Computed values

1. rock salt tantalum(IV) carbide: optB86b-vdW DOS within ~0.2 eV of EF 0.316 states/eV per atom, average band velocity magnitude at EF 9.455 10⁵ m/s, direction-averaged ωp 8.198 eV, orientation-averaged ρλ product 7.017 10⁻¹⁶ Ω m² [experiment: plasma energy 7.9 eV (fit to optical phase data)]
2. YIn2GaN4 in Pmm2: DFT (PBEsol) bulk elastic modulus 135 GPa
3. CaZnBi in I4/mmm: TPSS (remark: doubtful: it includes the strain energy of another functional's geometry) enthalpy of formation -0.40 eV/atom
4. HgPb2I4 in C2/m: hybrid DFT (HSE06) theoretical band-gap energy 2.56 eV